| Compound | Symmetry | Case | Method | Remark | Result | experiment |
|---|---|---|---|---|---|---|
| ordered Mg₀.₂₅Cd₀.₅Zn₀.₂₅Se | I-4, tetragonal | - | PBE | - | mean atomic volume 28 Å^3/atom | - |
| Cd3SSe2 | Cm | neutral S vacancy (site 1 of 2), 36-atom cell, from the pure elements | PBEsol | - | formation energy E_f 2.8 eV | - |
| 2H-gallium monophosphide (11-20) | - | 3.9 Å thick layer | PBEsol | - | calculated band gap 2.0 eV | GaP (wurtzite, P63mc): band gap 2.13 eV (nanostructure, 4 K) |
| zinc-blende CdSe | F-43m | Ag substituting for Cd, 1 in 16 | HSE06 | doubtful: the step to a band edge, which was taken from another method's bands, may not hold here | calculated HOMO-LUMO energy gap ΔE_HL 0.000 eV | - |
| ScGaN2 | P3m1 | (11-20) surface, 10.2 Å film | PET-OMat-S (machine-learned potential) | - | specific surface energy 1.3 J m⁻² | - |
| BaBiHfSb | R3m, rhombohedral | neutral vacancy on the Sb sublattice (V_Sb), 28-atom host supercell | PBEsol | - | N(E) within ~0.4 eV of E_F 0.398 states/eV per atom | - |
| W | Im-3m | (111) surface, 6.4 Å film | PBE | - | WF 4.1 eV | work function 4.46 eV (single crystal, (111) face, field emission) |
| Al₂CuRh | C2/m, monoclinic | - | PET-MAD-S 1.6 (machine-learned potential) | - | formation enthalpy -0.5 eV atom⁻¹ | - |
| ordered Ga₀.₇₅Al₀.₂₅P₀.₈₇₅As₀.₁₂₅ | P3m1, trigonal | neutral P on the Ga site (P_Ga) (site 2 of 6), 48-atom supercell, referenced to the pure elements | MACE-MPA-0 (machine-learned potential) | - | formation energy E_f 2.1 eV | - |
| 2H-tungsten(IV) telluride | - | atomically thin sheet, 1-layer-thick film | rSCAN | - | calculated band gap 1.2 eV | WTe2 (1T', 6-layer polytype): band gap 0.06 eV (quantum spin Hall monolayer on bilayer graphene/6H-SiC, scanning tunneling spectroscopy) |
| KLaTi2O6 | Amm2 | - | PBE | - | a-axis lattice constant 7.860 Å; cell length b 5.586 Å; cell parameter along the c axis 5.606 Å | - |
| YIr2Si2 | I4/mmm | (100) surface, 12.0 Å film | LDA | - | specific surface energy 2.5 J m⁻² | - |
| MgO₄SiZn | Imma, orthorhombic | - | LDA | - | calculated widest band gap in the vicinity of the Fermi level 2.898 eV; calculated HOMO-LUMO energy gap ΔE_HL 2.898 eV | - |
| Bi₅SbTe₉ | Cm, monoclinic | - | rVV10 | - | calculated band gap 0.2 eV | - |
| divanadium pentoxide | - | (010) surface slab, ~12 Å thick | r2SCAN+rVV10 | - | calculated minimum direct energy gap 1.928 eV | - |
| LaNbOPb₂S₅ | Pmm2, orthorhombic | - | PBEsol | - | calculated density 5.412 g/cm3; mean nearest-neighbour (NN) spacing 2.448 Å; a-axis lattice constant 3.958 Å; cell length b 8.924 Å; cell parameter along the c axis 7.145 Å; mean nearest-neighbor distance d_NN(O) 1.979 Å | - |